crystal & space group & system & theory & remark & VBM depth below vacuum [eV] & expt. \\
\hline
WMoSeTe3 & Pm & sheet, 1 layer & r2SCAN+rVV10 & doubtful & 5.2 & - \\
CaH2O2 & P-3m1 & sheet, 3 layers & HSE06@PBE & - & 6.2 & - \\
HgMgSeTe & No. 160 & (11-20) slab, film 6.7 angstroms in thickness & GGA-PBE & - & 5.4 & - \\
alpha-quartz GeO2 & P3221 & (0001) surface, 5.7 Å film & HSE06@PBE & - & 9.5 & - \\
Ge2Sb2Se5 & No. 8 & (0 1 0) slab, film 5.6 angstroms in thickness & DFT-LDA & - & 4.7 & - \\
Si2N2O & - & (110) slab, t ≈ 9 Å, outermost N atoms replaced with Sb & DFT-LDA & - & 5.1 & - \\
3R-MoS2 & No. 160 & atomically thin sheet, 3 ML & DFT-LDA & doubtful & 5.6 & MoS2 (2H monolayer, P63/mmc): ionisation energy 6.02 eV (monolayer, UPS) \\
MoSTe & No. 8 & atomically thin sheet, 2 ML & PBE0@PBE & - & 5.5 & - \\
KO3Cl & Pnma & (100) surface, 20.7 Å film & GGA-PBE & - & 6.5 & - \\
alpha′-Ga2S3 & No. 9 & (0 1 0) slab, film 13.1 angstroms in thickness & AM05 & - & 5.9 & - \\
NaHS & No. 11 & (1 0 0) slab, film 11.3 angstroms in thickness & r2SCAN+D4 & - & 5.2 & - \\
zinc-blende SiC & - & (1 1 0) slab, hydrogen-terminated film, 6.2 Å thick & GGA-PBE & - & 5.2 & - \\